At the r²SCAN level, the Ti-Nb-Cr compound Ti3Nb2Cr2 (C2/m, No. 12) (at the lattice parameters of Ti3Nb2Mo2) shows a nearest-neighbor distance averaged over all atoms of 2.672 Å and an average distance from the Cr site to its 14 nearest neighbors of 2.934 Å. According to GGA-PBEsol, the chromium titanium niobium nitride CrTiNbN3 (P3m1, No. 156) has an a-axis lattice constant of 3.004 Å, a c of 7.232 Å, a D_calc of 6.898 g/cm3, a nearest-neighbor distance averaged over all atoms of 2.087 Å, a minimum first-shell coordination distance d_min of N of 2.055 Å and a largest N–ligand distance in the first coordination shell of 2.189 Å. At the GGA-PBEsol level, Sc2VAsO8 (I-4, No. 82) shows an average electron effective mass of 3.35 m_0. According to GGA-PBEsol, the gold silver indium antimonide Au3AgIn3Sb2 (C222_1, No. 20) has a heat of formation of -0.11 eV/atom. At the r²SCAN+D3(BJ) level, Hf3Se4Te2 (C2/m, No. 12) shows an a-axis lattice constant of 14.70 Å, a lattice parameter b of 3.823 Å, a c of 9.140 Å, a D_calc of 7.480 g/cm3, a nearest-neighbor distance averaged over all atoms of 2.708 Å and a cell angle beta (conventional cell) of 106.9 °. According to r²SCAN, RbCl (Fm-3m) (on the lattice of KCl) has a VRH Poisson's ratio of 0.368. In experiments on unstrained RbCl (Fm-3m), the Poisson's ratio is 0.297 (isotropic average of measured elastic constants). According to GGA-PBEsol, the molybdenum phosphide Mo2P (I4/mcm, No. 140) has a heat of formation of -0.41 eV/atom. According to rVV10, C2H7N3O2 (P-1, No. 2) (remark: doubtful: two programs disagree under rVV10) has a direction-averaged hole mass m_h (harmonic mean) of 3.943 m_0. According to r²SCAN, the strontium zirconium titanium oxide SrZrTi2O7 (C2, No. 5) has an average electron effective mass of 1.96 m_0. According to GGA-PBEsol, In3GaAs2Sb2 (Amm2, No. 38) (-2% biaxial strain parallel to (010)) has a calculated energy gap of 0.00 eV. At the PBEsol+DMFT level, Fe3Ge (Fm-3m) (+1.5% uniaxial strain along [111]) shows a max. long-lived d moment (PM state) of 2.356 μB and a highest instantaneous on-site magnetic moment of the d electrons of 2.611 μB. According to r²SCAN, NiCu6 (Fmmm) has an a-axis lattice constant of 2.707 Å, a lattice parameter b of 4.087 Å, a c of 28.62 Å and a D_calc of 9.230 g/cm3.